orthorhombic TiPdP (space group Pnma) was studied in r²SCAN, from the Fermi surface, where its mean plasma frequency equals 2.17 eV. orthorhombic PTeBr9 (space group Ima2) was studied in r²SCAN+D4, where its net magnetic moment equals 0.00 μB/atom. hexagonal LiZrGe (space group P-62m) was studied in r²SCAN, where its largest atomic moment equals 0.40 μB, its magnetisation equals 0.00 T, its size of the spin polarisation at Fermi level equals 0.0 % and its lead of parallel spins over the best other order equals -11 meV per magnetic atom. melilite-type Ca2CoSi2O7 was studied in r²SCAN, where its formation energy equals -2.89 eV/atom. Within HSE, zircon-type ScVO4 (space group I41/amd) is found to have a theoretical band gap of 4.16 eV. In the lab, it shows an optical gap of 3.49 eV (77 K, lowest band of the luminescence excitation spectrum). Within r²SCAN, orthorhombic NbMnGe (space group Pnma) is found to have a spin polarisation of the current of -12 %, a lowest plasma frequency of any direction of 2.38 eV, a highest plasma frequency of any direction of 2.76 eV, a resistivity times mean free path of 21.9 10⁻¹⁶ Ω m², a resistivity times mean free path, along the best axis of 19.8 10⁻¹⁶ Ω m² and a resistivity times mean free path, along the worst axis of 26.0 10⁻¹⁶ Ω m². tetragonal AgInTe2 (silver indium telluride) (space group P-4m2) was studied in HSE, where its formation energy equals -0.41 eV/atom. In experiments on AgInTe2 (I-42d), the formation enthalpy is -115.1 kJ/mol (powder, 298 K, solid-state EMF at 420-489 K). monoclinic TlHgF2 (space group C2/m) was studied in r²SCAN, where its electronic permittivity equals 4.45. stannite Cu2CdSiTe4 was studied in HSE, where its net magnetic moment equals 0.00 μB/atom. Within linear response in PBEsol, SrAuAl (space group P213) is found to have an electron-phonon coupling λ of 0.22. orthorhombic CsTlBr2 (space group Amm2) was studied in r²SCAN with spin-orbit coupling, where its spin splitting at the conduction edge in r2SCAN equals 351 meV, its share of the valence edge's spins on one axis in r2SCAN equals 50 %, its spin splitting at the valence edge in r2SCAN equals 12 meV, its Rashba coefficient of the valence edge in r2SCAN equals 0.26 eV Å and its valley splitting of the valence edge in r2SCAN equals 0.000 meV. InOBr (space group Pmmn) was studied in r²SCAN+rVV10, where its lowest optical vibration at Γ equals 50 cm⁻¹ and its highest vibration at Γ, with the longitudinal shift equals 631 cm⁻¹.